DFT results

When ZrHf2Se4Te2 (space group P3m1) is calculated with rVV10, the V/N is 27.7 Å3/atom. We ran MACE-MPA-0 (machine-learned potential) on Ir2NiCoAl4 (space group Cmmm) and found that its V/N is 12.8 Å3/atom. We ran optPBE-vdW on rock-salt MgO (+2.25% uniaxial strain along [111]) and found that its V/N is 9.7 Å3/atom. Experimentally, unstrained MgO (Fm-3m) has a volume of 9.34 Å³/atom (296 K, diffraction). When TiO2 (space group C2/m, monoclinic) is calculated with r2SCAN+SOC, the V/N is 11.7 Å3/atom. In experiments on TiO2 (P42/mnm), the volume is 10.39 Å³/atom (300 K, diffraction).